Computed values

PBEsol gives cubic InN a bulk modulus of 135 GPa. When InN (P63mc) is measured, the bulk modulus is 125.5 GPa (powder, x-ray diffraction in a diamond-anvil cell).

PBEsol predicts that AlB2-type LuB2 [P6/mmm] has a bulk modulus of 188 GPa.

PET-OMAD-S (machine-learned potential) gives hexagonal TeZn [P63mc, #186] (pressurized to 4.5 GPa) a bulk modulus of 70 GPa. In experiments on TeZn (cubic ZnS type, F-43m) at ambient pressure, the bulk modulus is 51 GPa (mean cation polyhedral modulus, equals crystal's by symmetry).

PBEsol gives tetragonal AlCuHf2 [P4/mmm, #123] (with the lattice vectors of Ti2CuAl) a bulk modulus of 218 GPa.

r2SCAN gives CoNiSn2 [P4/mmm] a bulk modulus of 136 GPa.

PET-OMat-S (machine-learned potential) predicts that orthorhombic CuIrMoW [Pmm2, #25] has a bulk modulus of 257 GPa.

PBEsol predicts that O3-NaO2Rh has a bulk modulus of 130 GPa.

PBEsol gives chalcopyrite InLiTe2 [I-42d, #122] a bulk modulus of 26 GPa.

PET-OMAD-S (machine-learned potential) predicts that hexagonal CuLi2P [P63/mmc, #194] has a bulk modulus of 62 GPa.

PBEsol predicts that rocksalt BaS (-2.4% isotropic strain within the (110) plane) has a bulk modulus of 53 GPa. In experiments on BaS (Fm-3m), the bulk modulus is 55.1 GPa (high-pressure X-ray diffraction).

PBEsol predicts that rock-salt KBr [Fm-3m] has a bulk modulus of 16 GPa. Experimentally, it has a bulk modulus of 14.8 GPa (NaCl structure, 298 K, adiabatic).

PBEsol predicts that trigonal GeMgN2 [P3m1, #156] (+3% isotropic strain within the (0001) plane) has a bulk modulus of 113 GPa.